Simulation summary

| Compound | Space group | Case | observed | Functional | Remark | Result |
|---|---|---|---|---|---|---|
| MgCd3O4 | Pmmm | - | - | SCAN0 | - | theoretical Eg^dir 2.353 eV |
| CaMo2O4 | I4_1/amd, tetragonal | - | - | GGA-PBEsol | - | Hill shear modulus 43.24 GPa; polycrystalline Young's modulus (Hill) 118.8 GPa; largest on-site spin moment 1.113 μ_B; Poisson's ratio νH in the Hill approximation 0.374; polycrystalline P-wave velocity 5.885 km s⁻¹; vt (polycrystal) 2.644 km s⁻¹ |
| Cu2CdGeS2Se2 | Fmm2 | -1.2% biaxial strain in the (001) plane | - | r²SCAN | - | cell volume per atom 21.2 Å³ per atom |
| CdSnPAs | I2_12_12_1, orthorhombic | - | - | r2SCAN+D3(BJ)-ATM | - | cell volume per atom 26.6 Å³ per atom |
| ordered HgS0.75Se0.25 | Cm, monoclinic | - | - | GGA-PBEsol | without LO-TO splitting | top zone-centre optical mode 275 cm^-1 |
| PdNi2Ge4 | R-3m, rhombohedral | (0001) plane strained biaxially by +3% | - | GGA-PBEsol | - | average DOS within approximately ±0.2 eV of the Fermi level 0.355 states/eV per atom; strain energy per atom 20.86 meV/atom; mean in-plane stress σ∥ (positive = tensile) 7.043 GPa |
| hexagonal GaTe | P63/mmc | -2.4% uniaxial strain along [1-100] | unstrained GaTe (C2/m): volume = 29.94 Å³/atom (diffraction) | r2SCAN+D3(BJ) | - | cell volume per atom 30.0 Å³ per atom |
| YHfGa6 | P4/mmm, tetragonal | - | - | GGA-PBEsol | - | ρ(300 K) 14.2 uOhm cm |
| MoInO4 | Cmmm | - | - | GGA-PBEsol | - | bulk modulus B0 198 GPa |
| Hf2TiSe3Te3 | P3m1 | - | - | r2SCAN+D3(BJ) | - | lattice parameter a 3.788 Å; cell length c 19.47 Å; density 7.034 g/cc; mean distance to the closest neighbouring atom 2.722 Å; d_min(Hf–first shell) 2.650 Å; maximum first-shell bond length around hafnium 2.872 Å |
| hexagonal YSi2 | - | uniaxial strain ∥ [0001]: -0.8% | unstrained YSi2 (P6/mmm): volume = 17.71 Å³/atom (diffraction) | HSE | - | cell volume per atom 18.8 Å³ per atom |
| ScVO4 | Cmcm | - | - | GGA-PBEsol | - | ε(0) 14.4 |
| ordered Mg0.5Zn0.5In2O4 | F-43m, cubic | uniaxial strain ∥ [111]: -2.25% | - | GGA-PBEsol | - | cell volume per atom 12.6 Å³ per atom |
| TlInSeI6 | I-4, tetragonal | - | - | SCAN | - | theoretical band-gap energy 1.32 eV |
| BaBi2B2O7 | R32, rhombohedral | - | - | mTASK | - | theoretical band-gap energy 3.79 eV |
| YNiAg | Cmcm, orthorhombic | - | - | r2SCAN+rVV10 | - | cell volume per atom 18.5 Å³ per atom |